First-principles data

When Ti2In2O7 [Fd-3m] is calculated with DFT-HSE06, the computed band gap Eg is 2.1 eV.

When KIO3 [R3c] is calculated with DFT-r2SCAN, the atomic volume is 18 A^3/atom. In the lab, KIO3 (P1) shows a volume of 17.78 Å³/atom (diffraction).